Task: estimate the vdW-DF result for the (001) surface plane of MoAlB MAB phase (#63) (4.6 Å thin film) (remark: doubtful: it includes the strain energy of another functional's geometry).
Answer: surface formation energy 2.56 J/m²

Q: What does PET-MAD-S 1.6+D3(BJ) (machine-learned potential) give for BiSb3SeTe5 (Cm)?
A: The bulk modulus K is 28 GPa.

Q: What does PBEsol give for monoclinic As₁₅Te (#12) (near configuration) (remark: doubtful)?
A: The pair interaction energy (negative = attractive) is -0.069 eV.

Q: What does PBEsol give for the (110) surface plane of anatase titanium(IV) oxide (4.0 Å thin film)?
A: The IP is 6.02 eV.
Measurements on TiO2 (anatase, I41/amd) find an ionisation energy of 7.3 eV (valence band maximum relative to vacuum).

Q: What does PBE give for a sheet of SiP?
A: The formation energy is -0.17 eV per atom.

Q: What does LDA give for a 2D form of monoclinic SnPtSe₄ (#10) (4-layer slab)?
A: The CBM depth below vacuum is 5.06 eV.

Q: What does LDA give for a (100) film of HfO2 (about 9 Å thick, with Sn for the outermost Hf)?
A: The IP is 5.73 eV.

Q: What does r2SCAN give for the (110) surface of Ti2Ag (I4/mmm) (16.1 Å film)?
A: The surface formation energy is 2.05 J/m².

Q: What does PBEsol give for a (110)-oriented film of lithium iodide (ca. 10 Å thick)?
A: The IP is 5.68 eV.

Task: estimate the r2SCAN result for a Te_As center in monoclinic In₂Al₂N₃As (#6) (1 out of 4).
Answer: theoretical energy gap between occupied and unoccupied states 0.000 eV

Task: estimate the PBE result for a neutral V_Cd center in hexagonal Ti₄CdAlC₂ (#187) (32-atom cell, μ_i = μ_i(pure element)) (remark: doubtful: it includes the strain energy of another functional's geometry).
Answer: defect formation energy 1.88 eV

Task: estimate the PW91 result for a neutral V_I center in monoclinic LiPbOI (#12) (24-site supercell).
Answer: theoretical largest energy gap near the Fermi level 2.144 eV and theoretical energy gap between occupied and unoccupied states 0.000 eV

Task: estimate the PBEsol result for TiCoNiSi2 (I-4m2).
Answer: volume 12.5 Å³/atom

Task: estimate the rev-vdW-DF2 result for the (101̄0) surface plane of 1T-palladium ditelluride (10.6 Å thin film).
Answer: work function 5.05 eV

Q: What does revTPSS give for a neutral V_As center (site 1 of 2) in monoclinic Ga₅P₂As₃ (#8) (30-atom cell, μ_i = μ_i(pure element)) (remark: doubtful: it includes the strain energy of another functional's geometry)?
A: The defect formation energy is 3.26 eV.

Q: What does PBE+D4 give for the (110) surface plane of zinc-blende indium monophosphide (#216) (6.2 Å thin film)?
A: The IP is 5.32 eV.
Experiment gives it an ionisation energy of 5.85 eV ((110) face, photoemission).